Simulation summary

1. Sc$_8$C$_3$N in #166, neutral Sc monovacancy (V$_{Sc}$) (next to 2 C and 1 N), vs. pure elements, 24 atoms/cell: HSE06 (remark: doubtful: it includes the strain energy of another functional's geometry) formation energy 4.11 eV
2. WNi$_2$Co in #40: AM05 (remark: doubtful: it includes the strain energy of another functional's geometry) formation energy -0.10 eV per atom
3. Sc4Pd2Al in R-3m: PET-OMat-S (machine-learned potential) formation energy -0.58 eV per atom
4. BaAuGe in #194, In-for-Au substitution (In$_{Au}$), 1 of 8 replaced: r²SCAN+SOC density of states within about 0.4 eV of the Fermi level 0.635 states/eV per atom
5. Fe$_5$Co$_3$ in #229: LDA calculated band gap 0.00 eV
6. SrAgCu$_2$Sb$_2$ (10$\bar{1}$0) surface in #164, 15.2 Å thick film: WC work function 4.23 eV
7. AgMnZrS4 in Imma: MACE-MPA-0 (machine-learned potential) (remark: not the ground state) shear modulus (Hill average) 16.63 GPa, Young's modulus (Hill average) 46.12 GPa, highest zone-centre vibration of the computed cell 344.6 cm⁻¹, Poisson's ratio (Hill average) 0.387, longitudinal speed of sound in a polycrystal 4.584 km/s, transverse speed of sound in a polycrystal 1.972 km/s
8. Np$_2$Se$_5$ (001) surface in #137, 10.3 Å thick film: rVV10 density of states within about 0.2 eV of the Fermi level 1.089 states/eV per atom, spin polarisation near the Fermi level 88.60 %
9. MnAl in Pm-3m, Sc substituting for Mn, 1 in 16: PBEsol+DMFT largest lasting moment of a d shell in the paramagnet 2.575 μB, largest instantaneous moment of a d shell 2.946 μB
10. TaW4Ge2Si8 in I4/mmm: r2SCAN density of states within about 0.4 eV of the Fermi level 0.168 states/eV per atom
11. Sb$_3$Te$_2$Se$_2$ in #12: OFR2 density of states within about 0.2 eV of the Fermi level 0.399 states/eV per atom
12. tetragonal CrB (100) surface, 7.2 Å thick film: PBEsol magnetic moment 0.28 μB per atom
13. YScIn$_2$N$_4$ (010) surface in #11, 6.6 Å thick film: HSE06 ionization energy 4.58 eV
14. HfTaSSe$_3$ in #156, neutral S interstitial (S$_{i}$), vs. pure elements, 24 atoms/cell: rVV10 formation energy 0.94 eV
15. ordered Mg$_{0.5}$Hg$_{0.5}$S$_{0.25}$Te$_{0.75}$ in #6: PET-OMat-S (machine-learned potential) shear modulus (Hill average) 11.94 GPa, Young's modulus (Hill average) 32.23 GPa, highest zone-centre vibration of the computed cell 342.9 cm⁻¹, energy of mixing from Mg4STe3 and Hg4STe3 in the R3m structure 7.378 meV/atom, Poisson's ratio (Hill average) 0.350, longitudinal speed of sound in a polycrystal 3.074 km/s
16. Pb3Sn2SeTe4 in I4/mmm: PBEsol (remark: without LO-TO splitting) highest zone-center phonon 114 cm⁻¹
17. Zr$_2$AlN (11$\bar{2}$0) surface in #166, 8.0 Å thick film: r2SCAN work function 3.23 eV
18. Sr$_2$CdSb$_2$ (010) surface in #36, 8.8 Å thick film: PBEsol ionization energy 3.01 eV
19. La$_3$AgO$_6$ in #10: RS-DDH calculated gap between filled and empty levels 2.768 eV
20. Mg2Cd4SeTe5 in P3m1: r2SCAN lattice constant a 4.568 Å, lattice constant c 22.29 Å
21. BaMgZn$_2$Ga$_2$ (11$\bar{2}$0) surface in #164, 6.6 Å thick film: r2SCAN mean distance to the nearest neighbour 2.714 Å, distance between the film's outermost nuclei 4.828 Å, shortest distance between two atoms 2.489 Å
22. V$_2$Pt$_3$ in #139, neutral interstitial B (B$_{i}$), 25-atom supercell, Pt-rich conditions: HSE06 (remark: doubtful: it includes the strain energy of another functional's geometry) formation energy 0.86 eV
23. RhPd$_3$Au$_5$ in #44: AM05 density of states within about 0.4 eV of the Fermi level 0.992 states/eV per atom
24. Rh3Zn in I4/mmm, In substituting for Zn, 1 in 8: r2SCAN density of states within about 0.4 eV of the Fermi level 0.817 states/eV per atom
25. BaMgLaRuO$_6$ in #82: vdW-DF2 (remark: not the ground state) calculated widest gap near the Fermi level 0.326 eV, calculated gap between filled and empty levels 0.326 eV
26. B2 TiRu: BEEF-vdW density of states within about 0.4 eV of the Fermi level 0.317 states/eV per atom
27. Ag$_3$SbS$_2$Se$_2$ in #5, Te-for-S substitution (Te$_{S}$), 1 of 8 replaced: r²SCANh calculated gap between filled and empty levels 0.732 eV
28. TiRu$_2$NiAl$_2$ in #99: r2SCAN lattice constant a 3.025 Å, lattice constant c 8.719 Å, density 7.546 g/cm³, mean distance to the nearest neighbour 2.563 Å, mean distance from Al to its 14 nearest neighbours 2.757 Å
29. ordered Ga$_{0.875}$Al$_{0.125}$P$_{0.5}$As$_{0.5}$ in #156: r2SCAN formation energy -0.50 eV per atom
30. CrP2 in C2/m: r2SCAN lattice constant a 8.131 Å, lattice constant b 3.008 Å, lattice constant c 7.055 Å, density 5.037 g/cm³, mean distance to the nearest neighbour 2.299 Å, β of the conventional cell 119.5 °; vs experiment: a = 8.213, b = 3.034, c = 7.098 Å (on the paper's own axes)
31. orthorhombic LaVO$_3$, H-for-O substitution (H$_{O}$) (5-fold site), 1 of 24 replaced: PBEsol (remark: not the ground state) density of states within about 0.4 eV of the Fermi level 0.474 states/eV per atom, spin polarisation near the Fermi level 79.68 %, net spin moment of the cell 16.96 μB, largest spin moment on one atom 1.613 μB
32. ScZrRu2 in Fm-3m, (110) surface, 6.8 Å film: WC calculated band gap 0.00 eV